{"formula": "Ti8CoIr", "sg": "P4/m", "case": "1 + 1 superlattice", "xc": "DFT (PBEsol)", "formation energy [eV per atom]": -0.31}
{"formula": "Tl2Ag2SeS", "sg": "P4mm", "case": "1 + 1 superlattice", "xc": "MS2", "volume [Å³ per atom]": 23.9}
{"formula": "NiHfGe", "sg": "No. 187", "xc": "r2SCAN meta-GGA", "reflectance at 589 nm [%]": 45.95, "refractive index at 589 nm": 2.972, "extinction coefficient at 589 nm": 2.494, "refractive index at 193 nm": 1.868, "extinction coefficient at 193 nm": 2.237}
{"formula": "ZnAuPt2Sr2Ba2", "sg": "No. 187", "case": "2/2 SL", "xc": "HSE06 hybrid DFT", "remark": "doubtful: it includes the strain energy of another functional's geometry", "formation energy [eV per atom]": -0.63}
{"formula": "CdTi2C", "sg": "R-3m", "xc": "DFT (PBEsol)", "reflectance at 589 nm [%]": 47.19, "refractive index at 589 nm": 2.688, "extinction coefficient at 589 nm": 2.599, "refractive index at 193 nm": 1.051, "extinction coefficient at 193 nm": 2.334}
{"formula": "Al2Ru3W", "sg": "No. 65", "xc": "r2SCAN meta-GGA", "volume [Å³ per atom]": 13.9}
{"formula": "ZnCdSe2", "sg": "R3m", "case": "1 + 1 superlattice", "xc": "HSE06 hybrid DFT", "theoretical band gap [eV]": 1.69, "experiment": "ZnCdSe2 (alloy, F-43m): band gap 2.1 eV (experimental value quoted from Adachi's 2009 compilation)"}
{"formula": "SnGa2Al2Ca2Ge", "sg": "No. 65", "case": "1/1 SL", "xc": "PET-OMAD-S (machine-learned potential)", "formation energy [eV per atom]": -0.31}
{"formula": "Co3PtZr2Si4", "sg": "No. 115", "xc": "PBEsol+DMFT", "largest lasting moment of a d shell in the paramagnet [μB]": 0.175, "largest instantaneous moment of a d shell [μB]": 1.401, "mass enhancement of the quasiparticles": 1.171}
{"formula": "C54 TiSi2", "xc": "optB86b-vdW", "density of states within about 0.4 eV of the Fermi level [states/eV per atom]": 0.367}
{"formula": "SnHfTe4", "sg": "No. 156", "case": "1/1 SL", "xc": "SOGGA", "volume [Å³ per atom]": 29.6}
{"formula": "La2NiPtGe4", "sg": "Amm2", "case": "1 + 1 superlattice", "xc": "HSE06 hybrid DFT", "theoretical band gap [eV]": 0.00}
{"formula": "Fe6Sc2N", "sg": "P4/mmm", "xc": "r2SCAN-L", "net magnetic moment [μB per atom]": 1.19}
{"formula": "Au3Pd3Mg2", "sg": "No. 25", "case": "1/1 SL", "xc": "LAK", "theoretical band gap [eV]": 0.00}
{"formula": "TiZrSe2H2Br2", "sg": "No. 160", "case": "1/1 SL", "xc": "r2SCAN+rVV10", "remark": "doubtful: it includes the strain energy of another functional's geometry", "formation energy [eV per atom]": -1.24}
{"formula": "KBaSb", "sg": "P63/mmc", "xc": "HSEsol", "mean electron effective mass [electron masses]": 0.29}